First-principles data

- Ti₂Ag₅ (space group #166): DFT (PBEsol) volume 17 Å³ per atom
- MnFe₆Co (space group #123): MEAM (force field) volume 12 Å³ per atom
- ordered Mg₀.₅Hg₀.₅S₀.₂₅Se₀.₇₅ (space group #156): DFT (r2SCAN) volume 27 Å³ per atom
- LaSnSbO₆ (space group #162): MACE-MPA-0 (machine-learned potential) volume 15 Å³ per atom
- CaPdSn₆ (space group #123): DFT (r2SCAN) volume 28 Å³ per atom
- rhombohedral perovskite potassium niobate, -3% (112̄0) biaxial strain: DFT (PBEsol) volume 12 Å³ per atom; vs lab value: unstrained KNbO3 (P4mm): volume 12.98 Å³/atom (diffraction)
- Al5Sb4As (space group R-3m): DFT (r2SCAN) volume 22 Å³ per atom
- VSn4Te10 (space group P-3m1): HSE06+D3(BJ) volume 28 Å³ per atom
- RuPt₅ (space group #12), 16 GPa: DFT (PBEsol) volume 14 Å³ per atom
- ZrMnIr (space group Imma), -0.75% biaxial strain in the (001) plane: MACE-MPA-0 (machine-learned potential) volume 16 Å³ per atom
- GeI₃ (space group #148), -1.5% (101̄0) biaxial strain: rev-vdW-DF2 volume 41 Å³ per atom
- La₅ScAs₆ (space group #12): DFT (r2SCAN) volume 28 Å³ per atom
- ordered ZrPtSe₂.₅Te₁.₅ (space group #6): rev-vdW-DF2 volume 25 Å³ per atom
- AuCu (space group Pm-3m): AM05 volume 14 Å³ per atom; vs lab value: AuCu (P4/mmm): volume 14.39 Å³/atom (diffraction)
- HfTiVTe₆ (space group #156): r²SCAN+D3(BJ) volume 28 Å³ per atom
- Rb₂AgP (space group #63): revPBE0 volume 33 Å³ per atom
- BeZn₄S₅ (space group #160): DFT (PBEsol) volume 18 Å³ per atom
- CuAgHgSnTe₄ (space group #82), +2.25% (001) biaxial strain: SevenNet-0 (machine-learned potential) volume 34 Å³ per atom
- BaRu2BiP (space group I4mm): DFT (PBEsol) volume 22 Å³ per atom
- Sc2Co4MgZn (space group Amm2): DFT (PBEsol) volume 13 Å³ per atom
- C₁₂H₄F₄Cl₂O₂ (space group #2), 3 GPa: rVV10 volume 11 Å³ per atom
- NbNiSi (space group #44): DFT (r2SCAN) volume 13 Å³ per atom
- Y2Si2O7 (space group P21/m), +0.5% biaxial strain in the (010) plane: DFT (r2SCAN) volume 13 Å³ per atom; vs lab value: unstrained Y2Si2O7 (P21/m): volume 12.79 Å³/atom (diffraction)
- Ba₂Pd₆GeAs (space group #166): DFT (PBEsol) volume 21 Å³ per atom
- Sc₃CoAg₂ (space group #123): DFT (PBEsol) volume 18 Å³ per atom
- Te₂BiAsCl₂ (space group #8): PET-MAD-S 1.6+D3(BJ) (machine-learned potential) volume 30 Å³ per atom
- COSe (space group #160): PET-OMAD-S+D3(BJ) (machine-learned potential) volume 22 Å³ per atom
- cubic HfO2 (space group Fm-3m): DFT (PBEsol) volume 11 Å³ per atom; vs lab value: volume 11.15 Å³/atom (diffraction)
- GaAl4As4Sb (space group Imm2), +0.75% biaxial strain in the (001) plane: DFT (PBEsol) volume 24 Å³ per atom
- Au₂WS₄ (space group #121): DFT (LDA) volume 22 Å³ per atom
- C₂₀H₈S₂ (space group #14): SevenNet-0+D3(BJ) (machine-learned potential) volume 10 Å³ per atom; vs lab value: volume 10.75 Å³/atom (173 K, diffraction)
- Mo₂WAl (space group #123): SCAN volume 15 Å³ per atom